| crystal | space group | case | method | remark | result | lab value |
|---|---|---|---|---|---|---|
| SnGeSe2 | R3m | temperature: 900, bands: hse06, carriers: electrons, doping: 19 | AMSET without the carriers' screening of phonons (r2SCAN's bands fitted to HSE06's, with spin-orbit coupling) | - | polar optical phonon (POP) fraction of intrinsic electron scattering at 900 K 69 %; inverse electron lifetime due to polar phonons in the impurity-free crystal at 900 K 122.9 per ps; AMSET n-type conductivity at 900 K for n = 10¹⁹ cm⁻³ 36 S/cm; AMSET thermopower at n = 10¹⁹ cm⁻³ and T = 900 K -430 μV/K | - |
| 2H delafossite copper(I) ferrite | - | - | r2SCAN+U | - | position of the strongest IR band 345 cm⁻¹; integrated molar absorption coefficient of the strongest IR line 1984 km/mol per formula unit; volume-normalised total infrared band strength 57.24 km/mol per Å³; fraction of the total IR intensity in the strongest line 76 %; frequency of the highest optical mode at q = 0 neglecting LO–TO splitting 729 cm⁻¹ | CuFeO2 (delafossite 3R rhombohedral, R-3m): highest zone-centre phonon = 692 cm⁻¹ (single crystal, 300 K, polarized micro-Raman) |
| Cu2Ti3O8 | C2/m | - | r2SCAN+U | - | mean free path at which the normalized cumulative κ_ph reaches 0.5 at 300 K in r²SCAN+U BTE calculations 14.7 nm; r2SCAN+U BTE 4ph share of heat-carrying phonon scattering at T = 300 K 12.1 % | - |
| AlSi8As | R3m | - | r2SCAN+rVV10 | - | G 62 GPa; Young modulus 151 GPa | - |
| CaMg2Sb2 | P-3m1 | gap: HSE06, wavelength: 365, period: 100, width: 30, height: 150 | an index that was given by hand | with an index that was given by hand | WGP transmission T (λ = 365 nm) 58 %; film n at 365 nm 4.02; k (film, λ = 365 nm) 2.49 | - |
| r-BS | R-3m | - | HSE06+D3 | - | calculated smallest direct gap 4.21 eV; density ρ 2.71 g/cm³; energy relative to competing phases -85 meV per atom | - |
| (20-21) lutetium monobismuthide surface | P-6m2 | - | r2SCAN | - | surface energy σ 0.7 J/m² | - |
| Na4Sr(CN2)3 | Im-3m | temperature: 300 | PET-OMAD, anharmonic (SCPH), static frequency at 300 K, on a structure that the potential relaxed and DFT didn't | - | static frequency of the lowest-lying zone-centre optic mode at 300 K by SCPH with a machine-learning interatomic potential 70 cm⁻¹ | - |
| ScZr2 | R-3m | spin-orbit: if heavy | linear response in r2SCAN | - | λ 0.93 | - |
| TiTa2N3 | P63/mmc | - | r2SCAN | - | G 210 GPa; Young modulus 520 GPa | - |
| yttrium titanium tantalum oxide | Pna21 | - | r2SCAN | without LO-TO splitting | highest optical phonon frequency at Γ 856 cm⁻¹ | - |
| ScCuGa4 | I4/mmm | - | PBEsol | - | bulk elastic modulus 92 GPa | - |